DFT results

TaP (tantalum phosphide) [P6̄2m] was studied in PBE, where its density of states within about 0.2 eV of the Fermi level equals 0.345 states/eV per atom.
2H-CuGaO2 [P63/mmc] was studied in HSE03, where its computed smallest direct gap equals 3.531 eV. Measurements on CuGaO2 (Pna21) find a band gap of 1.47 eV (powder, diffuse reflectance absorption edge).
B1 magnesium selenide ((111) biaxial strain, ε = +2.4%) was studied in PBE+D4, where its computed band gap equals 1.39 eV. In experiments on unstrained MgSe (zinc blende, F-43m), the band gap is 4.05 eV (300 K).
Within PBE, Al₂GaN₃ [P3m1] ((0001) biaxial strain, ε = +0.5%) is found to have an electron effective mass of 0.27 electron masses.